Computed values

ordered Hf0.25Ti0.75O2 in Immm, #71; DFT-PBEsol; volume per atom: 10.9 Å3/atom
CH3Cl in Cmc21, at 1.5 GPa; DFT (LDA); volume per atom: 9.2 Å3/atom
F3 K1 Pb1 in Pm-3m, #221; TPSS; volume per atom: 22.5 Å3/atom
As2 Bi1 Lu6 P3 in C2/m, #12; DFT-PBEsol; volume per atom: 22.2 Å3/atom
Ga2Se2Te in I41md, -1% biaxial strain in the (100) plane; MS2; volume per atom: 28.5 Å3/atom [expt.: unstrained Ga2Se2Te (I41md): volume = 28.26 Å³/atom (diffraction)]
Bi1 Mg6 N1 Sb1 in F-43m, #216, +2% equibiaxial strain in (001); PET-OMat-S (machine-learned potential); volume per atom: 20.6 Å3/atom
Co4 Hf1 Sc3 in Pmmm, #47, +1.5% equibiaxial strain in (001); DFT-PBEsol; volume per atom: 15.0 Å3/atom
Ba2 Cu2 Hf1 S5 in C2/m, #12; DFT (r2SCAN); volume per atom: 22.2 Å3/atom
Cu3GaS6 in Cmmm; DFT (r2SCAN) (remark: doubtful: it relaxed to a cell whose proportions differ from the given one's by over 8%); volume per atom: 18.1 Å3/atom
BaKBiTe3 in P21/m; DFT-PBEsol; volume per atom: 38.3 Å3/atom
Ru1 Ta1 in P4/mmm, #123; DFT-PBEsol; volume per atom: 15.5 Å3/atom [expt.: volume = 15.79 Å³/atom (diffraction)]
15R-ZnS in R3m, +1.5% uniaxial strain along [0001]; DFT (r2SCAN); volume per atom: 19.7 Å3/atom [expt.: unstrained ZnS (15-layer polytype, R3m): volume = 19.85 Å³/atom (diffraction)]
Cd1 Sb2 in P-3m1, #164; WC; volume per atom: 27.0 Å3/atom
Hg1 Na2 S2 Sn1 Te2 in Fmm2, #42, uniaxial strain ∥ [001]: +0.5%; DFT-PBEsol; volume per atom: 31.9 Å3/atom
MoS2 in P63mc; DFT (LDA); volume per atom: 16.3 Å3/atom [expt.: MoS2 (R3m): volume = 17.73 Å³/atom (diffraction)]
Al5 Pd1 Y1 in P4/mmm, #123, uniaxial strain ∥ [100]: -1%; DFT-PBEsol; volume per atom: 17.9 Å3/atom
Ba2 Cu1 Ir1 O6 in I4/m, #87, +3% equibiaxial strain in (100); DFT-PBEsol; volume per atom: 13.6 Å3/atom
MgCd3O4 in Pmmm, +1.5% biaxial strain in the (001) plane; DFT-PBEsol; volume per atom: 12.5 Å3/atom
K2NiF4-type Ca2SiO4, external pressure of 16 GPa; DFT (r2SCAN); volume per atom: 9.8 Å3/atom [expt.: Ca2SiO4 (P21/c) at ambient pressure: volume = 12.37 Å³/atom (diffraction)]
Cu1 F1 S1 Sr1 in P4/nmm, #129, uniaxial strain ∥ [001]: -3.6%; DFT-PBEsol; volume per atom: 16.1 Å3/atom [expt.: unstrained Cu1 F1 S1 Sr1 (P4/nmm): volume = 16.94 Å³/atom (diffraction)]
layered perovskite Sr2RuO4 in I4/mmm; OFR2; volume per atom: 13.4 Å3/atom [expt.: volume = 13.64 Å³/atom (diffraction)]
Al1 Li1 O2 in P63/mmc, #194, external pressure of 4 GPa; hybrid DFT (HSE06); volume per atom: 9.4 Å3/atom [expt.: Al1 Li1 O2 (P41212) at ambient pressure: volume = 10.52 Å³/atom (diffraction)]
Ga1 Se2 in P1, #1, uniaxial strain ∥ [100]: +1.6%; PET-OMat-S (machine-learned potential); volume per atom: 27.6 Å3/atom
Co3FeNi2 in P3m1; MACE-MPA-0 (machine-learned potential); volume per atom: 11.2 Å3/atom